Crystal & Space group & System & Functional & Remark & Result & measured \\
\hline
InPd$_9$Sn$_2$ & P$\bar{3}$m1 & - & optPBE-vdW & - & volume per atom 16.7 A^3/atom & - \\
Ir$_2$MoTa & I$\bar{4}$m2 & cell parameters taken from TaFeIr$_2$ & HSE06 & - & computed E$_{gap}$ 0.00 eV & - \\
HfS$_8$Sn$_2$Zr & C2/m & - & MACE-MPA-0 (machine-learned potential) & - & incompressibility 41 GPa & - \\
IrTiZr & Imma & - & HSE06 & doubtful: it includes the strain energy of another functional's geometry & E$_{form}$ -0.89 eV/atom & - \\
AlHKSb & R3m & - & vdW-DF3-opt1 & - & incompressibility 29 GPa & - \\
Pb$_4$S$_5$Sr & Immm & - & MACE-MPA-0 (machine-learned potential) & - & E$_{form}$ -0.86 eV/atom & - \\
Mg3BN3 & P63/mmc & at 4 GPa & SOGGA & - & volume per atom 11.9 A^3/atom & Mg3BN3 (P63/mmc) at ambient pressure: volume 12.46 Å³/atom (diffraction) \\
As$_2$BaMg$_2$Sb$_2$Sr$_3$ & Cm & - & HISS & - & incompressibility 38 GPa & - \\
CdCu$_2$Se$_4$Si & I$\bar{4}$2m & - & LDA & without LO-TO splitting & ω$_{max}$(Γ) 409 cm^-1 & - \\
ordered Sn$_{0.125}$Si$_{0.875}$ & P$\bar{4}$m2 & biaxially strained by +2.4% in the (001) plane, cell otherwise fixed & r2SCAN & - & E(ε) − E(0) 15.23 meV/atom; mean in-plane stress σ$_∥$ (positive = tensile) 4.453 GPa & - \\
NbY$_4$Zn$_6$Zr & C2/m & - & SG4 & - & density of states N(E) averaged over approximately E$_F$ ± 0.4 eV 0.852 states/eV per atom & - \\
CuS$_3$ScSn & P2$_1$/m & - & PBEsol & - & computed E$_{gap}$ 0.71 eV & - \\
Br$_3$Fr$_2$I$_2$K$_3$ & C2/m & - & PBEsol & - & incompressibility 11 GPa & - \\
AlHO$_3$Sr$_2$ & I4mm & biaxially strained by +3% in the (110) plane, cell otherwise fixed & HISS+SOC & - & computed E$_{gap}$ 5.93 eV & - \\
Al$_2$HgSe$_2$ & R$\bar{3}$m & - & PET-OMAD-S (machine-learned potential) & doubtful: it relaxed to a cell whose proportions differ from the given one's by over 8% & polycrystalline shear modulus in the Voigt-Reuss-Hill approximation 10.84 GPa; E$_{Hill}$ 27.72 GPa; second-order elastic constant C$_{11}$ 59.96 GPa; second-order elastic constant C$_{12}$ 18.55 GPa; second-order elastic constant C$_{13}$ 6.69 GPa; second-order elastic constant C$_{33}$ 25.36 GPa & - \\
Au$_2$BaI$_2$O$_4$Sr$_3$ & Cm & - & r2SCAN & - & crystal density 5.963 g/cm3; average nearest-neighbor distance 2.403 angstrom; cell parameter a 20.53 angstrom; cell length b 4.183 angstrom; c 7.262 angstrom; ∠(a, c) of the conventional cell 96.81 deg & - \\
GeSi$_4$Sn & Cm & - & HISS & - & computed E$_{gap}$ 1.08 eV & - \\
AgHfNb & P4/nmm & - & PBEsol & - & basal-plane resistivity due to electron-phonon scattering at 300 K 19.28 μΩ·cm; phonon resistivity ρ$_{ph}$ parallel to c at T = 300 K 40.40 μΩ·cm; EPC constant λ 0.546; electron mean free path λ (300 K) 4.612 nm & - \\
MoIr & P4/mmm & - & SevenNet-l3i5 (machine-learned potential) & - & E$_{form}$ -0.27 eV/atom & - \\
Ag$_2$Au$_3$Cd$_3$ & C2/m & - & HSE06 & - & volume per atom 18.6 A^3/atom & - \\
LiS2 & P21/c & - & HSE06 & - & lowest optical-branch frequency at the BZ center (negative for an imaginary mode) -128.4 cm^-1 & - \\
F$_4$FeLi & Cmmm & - & r2SCAN & - & maximum spin magnetic moment on a single atom 4.115 μ_B & - \\
sulfur dioxide & Ima2 & - & HSE06 & - & computed smallest valence-to-conduction band gap at the same k-point 4.837 eV & - \\
Ag$_3$I$_4$Li & I$\bar{4}$2m & (001) biaxial strain, ε = +1% & r2SCAN & - & E(ε) − E(0) 0.302 meV/atom; mean in-plane stress σ$_∥$ (positive = tensile) 0.137 GPa & - \\